First-principles data

compound, symmetry, case, functional, remark, result, experiment
WCu₂ intermetallic, "I4/mmm, tetragonal", -, BEEF-vdW, -, DOS near EF (about ±0.2 eV) 0.574 states/eV per atom; average Fermi velocity 5.172 10⁵ m/s, -
NaC₂S₂, "C2/m, monoclinic", -, r2SCAN meta-GGA, -, total (electronic + ionic) dielectric constant 7.7, -
CsRbLi₂HfSe₄, "P2, monoclinic", -, DFT (PBEsol), -, formation energy from the elements -1.30 eV atom⁻¹, -
tantalum vanadium boride TaVB₄, "P6/mmm, hexagonal", -, PET-MAD-S 1.6 (machine-learned potential), -, mean atomic volume 8.4 A^3/atom, -
Cs₃H₂F, "P3̄m1, trigonal", -, r2SCAN meta-GGA, -, calculated minimum vertical band gap 3.317 eV, -
Ba₅CaSr₃Mg₃ intermetallic, "Cmm2, orthorhombic", -, PET-MAD-S 1.6 (machine-learned potential), -, mean atomic volume 49.6 A^3/atom, -
Cs6OTe2, Fm-3m, -, DFT (PBEsol), -, mh* (harmonic average over directions) 0.523 m₀; polycrystalline shear modulus in the Voigt-Reuss-Hill approximation 8.79 GPa; Hill-averaged Young's modulus 21.61 GPa; second-order elastic constant C11 24.43 GPa; second-order elastic constant C12 7.76 GPa, -
hafnium titanium tungsten silicide HfTiWSi₆, "P2, monoclinic", -, DFT (PBEsol), -, θD from the mean sound velocity 579.6 K, -
ZnGeN2, R3m, -, vdW-DF-cx, -, mean atomic volume 11.6 A^3/atom, ZnGeN2 (Pna21): volume = 11.40 Å³/atom (diffraction)
YHfZn₂ intermetallic, "P4/mmm, tetragonal", -, r2SCAN meta-GGA, -, mean atomic volume 19.9 A^3/atom, -
Sr2AuAs, R3m, -, DFT-LDA, -, bulk modulus 41 GPa, -
strontium gallium hydride SrGaH₅, "P2₁, monoclinic", keeping the BaGaH₅ lattice, AK13, -, "orientationally averaged electronic relative permittivity εr,∞ 2.886; n∞ (orientational average) 1.699", -
Mo2TiSe6, C2/m, -, HSE06 hybrid DFT, doubtful, DOS near EF (about ±0.2 eV) 0.159 states/eV per atom, -
silicon carbide, "P6̄m2, hexagonal", uniaxial strain ∥ [0001]: -2%, rev-vdW-DF2, -, mean atomic volume 13.5 A^3/atom, unstrained SiC (R3m): volume = 10.35 Å³/atom (diffraction)
rubidium lithium magnesium telluride RbLiMgTe₂, "I4̄m2, tetragonal", -, DFT (PBEsol), -, calculated minimum vertical band gap 2.357 eV, -
NiZnAl intermetallic, "P4₂/mmc, tetragonal", keeping the NiZnGa lattice, DFT-LDA, -, calculated Eg 0.00 eV, -
CuSnSeS₂, "C2/m, monoclinic", keeping the PdSnSeS₂ lattice, r2SCAN meta-GGA, -, calculated Eg 0.00 eV, -
Ca₃GeS₄, "Pmm2, orthorhombic", -, DFT (PBEsol), -, formation energy from the elements -1.73 eV atom⁻¹, -
potassium sodium zinc hydride KNa₂ZnH₅, "Immm, orthorhombic", -, PBE0-1/3, -, calculated minimum vertical band gap 4.279 eV, -
scandium gold oxide ScAuO₂, "P6₃/mmc, hexagonal", ε_biax = -0.5% in the (0001) plane, HSE06 hybrid DFT, -, calculated Eg 2.96 eV, -
rubidium gold chloride Rb₂AuCl, "R3̄m, rhombohedral", -, BLYP, without LO-TO splitting, top zone-centre optical mode 101 1/cm, -
Zr₂Pd₄HgAu intermetallic, "Cmmm, orthorhombic", -, r²SCAN+D3(BJ), -, DOS near EF (about ±0.4 eV) 0.409 states/eV per atom, -
Pd5In, P2/m, -, r2SCAN meta-GGA, -, mean atomic volume 15.6 A^3/atom, -
Sr₂SI₂, "R3̄m, rhombohedral", -, r²SCAN+rVV10, -, formation energy from the elements -2.29 eV atom⁻¹, -
zirconium tantalum aluminum carbide ZrTa₂AlC₂, "P6₃mc, hexagonal", -, DFT-LDA, -, DOS near EF (about ±0.4 eV) 0.305 states/eV per atom, -
SnSi₄Ge₂C, "Cm, monoclinic", ε_biax = -4.5% in the (001) plane, PET-OMat-S (machine-learned potential), -, lowest optical phonon frequency at Γ (imaginary shown as negative) 45.20 1/cm, -
wulfenite (lead molybdate), "I4₁/a, tetragonal", -, DD-RSH-CAM, -, calculated Eg 4.53 eV, -
SrGaB2S2O4, P-1, -, r2SCAN meta-GGA, doubtful: the cell and its end members may not have kept one structure, mixing enthalpy with respect to R3̄ SrGaB₂O₆ and R3̄ SrGaB₂S₆ -75.30 meV atom⁻¹, -
calcium aluminum telluride CaAl₂Te₄, "Cccm, orthorhombic", -, LAK, doubtful: it includes the strain energy of another functional's geometry, formation energy from the elements -0.82 eV atom⁻¹, -
gittinsite (CaZrSi₂O₇), -, -, PBE0, -, calculated Eg 7.37 eV, -
3R-TaSe2, R3m, at 2 GPa, r²SCAN+D3(BJ), -, unit cell dimension a 3.423 angstrom; cell length c 18.77 angstrom; crystal density 8.865 g cm⁻³; average nearest-neighbor distance ⟨dNN⟩ 2.581 angstrom; shortest Se nearest-neighbour distance 2.579 angstrom; maximum distance from Se to its first-shell neighbors 2.583 angstrom, "TaSe2 (3R, R3m) at ambient pressure: a = 3.435 Å, density = 8.6 g/cm³"
ScRuGa intermetallic, "P6̄2m, hexagonal", -, DFT (PBEsol), -, mean atomic volume 15.9 A^3/atom, -